Computed values

According to MACE-MPA-0 (machine-learned potential), T′-CuLa2O4 has a cell volume per atom of 14.7 Å³ per atom. Experiment gives CuLa2O4 (Cmce) a volume of 13.63 Å³/atom (diffraction).